* Pd₂KTe₃ (space group R3̄m): HSE06 computed direct band gap 0.42 eV
* Sn₂BeOF₄ (space group P1̄): r2SCAN+rVV10 with independent particles and HSE06's gap, at 589 nm birefringence at 589 nm (if below the direct band gap) 0.085, n at 589 nm (for ħω < direct Eg) 1.96
* Pb₂TiZr₃N₂ (space group P3m1): r²SCAN E_f -1.08 eV per atom
* AuNa₂As (space group Cmcm): r²SCAN cell volume per atom 22.4 Å³ per atom
* InSmO₃ (space group P6₃cm): HSE06 (remark: 4f levels left out) computed bandgap energy 3.56 eV; vs observed: InSmO3 (Pnma): optical gap 4.12 eV (powder, diffuse reflectance)
* ReZrSc₂C₄ (space group Immm): r2SCAN+rVV10 largest principal plasma frequency 5.36 eV, ratio of the highest to the intermediate plasma energy ħω_p 1.8
* PbCaF₄ (space group Fd3̄m): HSE06, of the electrons alone, at long wavelengths n_max − n_min 0.000, refr. index 1.609
* AlBe₂Ir (space group Fm3̄m): r²SCAN density 8.99 g cm⁻³, energy relative to the most stable decomposition products 306 meV/atom, cohesive energy 5.01 eV per atom, total density of states (TDOS) at EF 0.33 per eV per atom